{"formula": "Mg2GeSiO6", "sg": "R3", "case": "Ga substituting for Mg (site 2 of 2), 1 in 8", "xc": "DFT (PBEsol)", "unit cell dimension a [Å]": 4.878, "c-axis length [Å]": 13.79, "average of the 6 shortest interatomic distances from the doping site [Å]": 2.202, "volumetric strain based on volume per atom [%]": 1.904}
{"formula": "trigonal Sr3Zr2RuO9", "sg": "No. 164", "xc": "r2SCAN meta-GGA", "second-order elastic constant C13 [GPa]": 127.7, "second-order elastic constant C33 [GPa]": 259.7, "second-order elastic constant C44 [GPa]": 99.48, "maximum zone-centre vibrational frequency of the computational cell [cm⁻¹]": 844.4, "maximum local spin moment [Bohr magnetons]": 1.141, "Voigt-Reuss-Hill Poisson ratio ν_VRH": 0.305}
{"formula": "monoclinic ordered YScAl0.5In0.5N3", "sg": "No. 5", "xc": "DFT (PBEsol)", "computed band-gap energy [eV]": 0.93}
{"formula": "rhombohedral AgSnSe2", "sg": "No. 166", "case": "neutral silver-on-tin antisite (Ag_Sn), 28-atom cell, from the pure elements", "xc": "SevenNet-l3i5 (machine-learned potential)", "formation energy [eV]": 0.71}
{"formula": "(001) monoclinic YNbO4 surface", "sg": "No. 13", "case": "7.9 Å film", "observed": "bulk YNbO4 (C2/c): optical gap = 4.3 eV (luminescence excitation spectrum)", "xc": "r2SCAN meta-GGA", "computed smallest direct gap [eV]": 4.132}
{"formula": "LaCo2Ge2", "sg": "I4/mmm", "case": "(100) surface, 8.0 Å film", "xc": "PET-OMat-S (machine-learned potential)", "surface formation energy [J m⁻²]": 1.28}
{"formula": "rhombohedral AlGaO3", "sg": "No. 161", "observed": "AlGaO3 (alloy, R-3c): band gap = 6.45 eV (film, XPS energy-loss onset)", "xc": "GW (G₀W₀@PBE)", "computed band-gap energy [eV]": 6.52}
{"formula": "hexagonal Na3Bi", "sg": "No. 194", "case": "neutral sodium monovacancy (V_Na), 24-atom cell", "xc": "r2SCAN meta-GGA", "remark": "doubtful: the moment doesn't fit the electron count, so bands are partly filled on this k-mesh", "net magnetic moment of the simulation cell (spin only) [Bohr magnetons]": 0.840, "maximum local spin moment [Bohr magnetons]": 0.101}
{"formula": "(001) cubic ReSTe surface", "sg": "No. 216", "case": "10.2 Å film", "xc": "DFT (PBE)", "mean nearest-neighbor separation [Å]": 2.473, "film thickness (nucleus to nucleus) [Å]": 8.253, "minimum atomic pair distance r_min [Å]": 2.283}
{"formula": "AuGaAl", "case": "(110)-oriented film, about 11 Å thick", "xc": "DFT (PBEsol)", "average DOS within approximately ±0.2 eV of the Fermi level [states/eV per atom]": 0.311}
{"formula": "InAs", "case": "(001) film, about 14 Å thick, with N for the outermost As", "xc": "DFT (PBE)", "WF [eV]": 4.49}
{"formula": "trigonal HfSeTe", "sg": "No. 156", "case": "nanosheet, 2 layers", "xc": "LDA (VWN)", "average DOS within approximately ±0.2 eV of the Fermi level [states/eV per atom]": 0.239}
{"formula": "WC-type NbN", "sg": "P-6m2", "case": "Hf substituting for Nb, 1 in 18", "xc": "DFT (PBE)", "unit cell dimension a [Å]": 2.968, "c-axis length [Å]": 2.884, "average of the 6 shortest interatomic distances from the doping site [Å]": 2.264, "volumetric strain based on volume per atom [%]": 0.475}
{"formula": "cubic Pd", "sg": "No. 225", "observed": "longitudinal speed of sound = 4.64 km/s (cubic, 0 K), transverse speed of sound = 1900 m/s, or 1.9 km/s (fcc), Debye temperature = 270 K (resistivity, high-temperature value, from about a third of theta to theta)", "xc": "PET-OMAD-S (machine-learned potential)", "vL (polycrystal) [km s⁻¹]": 4.526, "transverse sound velocity vt of the polycrystalline aggregate [km s⁻¹]": 1.631, "Debye temperature (elastic) [K]": 226.0}
{"formula": "(110) tetragonal Zr3Si surface", "sg": "No. 86", "case": "7.7 Å film", "xc": "PET-MAD-S 1.6 (machine-learned potential)", "surface formation energy [J m⁻²]": 1.92}
{"formula": "monoclinic Fe3NiB4", "sg": "No. 6", "xc": "DFT (PBEsol)", "average DOS within approximately ±0.4 eV of the Fermi level [states/eV per atom]": 0.652, "electron spin polarization in an energy window around EF [%]": -50.55, "maximum local spin moment [Bohr magnetons]": 0.890, "energy relative to the composition-weighted average of FeB and NiB in their Pnma forms [meV per atom]": -15.58}